First-principles data

NdIrCuGe2 in P4/nmm
functional: GGA-PBE
compression modulus: 118 GPa

Na4SiSe4 in P-421c, tetragonal
functional: r2SCAN+rVV10
compression modulus: 25 GPa

BaEuSn2O6 in Cmmm, orthorhombic
functional: r2SCAN meta-GGA
compression modulus: 155 GPa

YAuCd in P-62m, hexagonal
functional: r2SCAN meta-GGA
compression modulus: 88 GPa

PdPtZn in Pnma
functional: GGA-PBE
compression modulus: 171 GPa

α-manganese sulfide in Fm-3m, cubic
functional: GGA-PBE
compression modulus: 77 GPa
observed: bulk modulus = 72 GPa (alabandite, powder, isothermal, static compression)

PbGeO3 in R-3
functional: r2SCAN+rVV10
compression modulus: 47 GPa
observed: PbGeO3 (Pm-3m): bulk modulus = 196 GPa (powder, Birch-Murnaghan fit to diamond-anvil-cell P-V data)

CoPt3O6 in Cmmm, orthorhombic
functional: r2SCAN+U
compression modulus: 221 GPa

BaNi2Ru2B4 in P-4, tetragonal
functional: GGA-PBE
compression modulus: 171 GPa

MoAlB4 in P6/mmm, hexagonal
functional: r2SCAN meta-GGA
compression modulus: 244 GPa

PaON in F-43m, cubic
functional: r2SCAN meta-GGA
compression modulus: 250 GPa

ReAsTe in Pmn21, orthorhombic, nonmagnetic calculation
functional: r2SCAN meta-GGA
compression modulus: 140 GPa

La2Zr3SnSi3 in P21, monoclinic
functional: r2SCAN meta-GGA
compression modulus: 95 GPa

NiAs-type VP in P63/mmc, no spin
functional: r2SCAN meta-GGA
compression modulus: 177 GPa

ScIr2Si2 in P4/nmm
functional: r2SCAN meta-GGA
compression modulus: 203 GPa

CrHfN2 in R-3m, rhombohedral
functional: r2SCAN meta-GGA
compression modulus: 265 GPa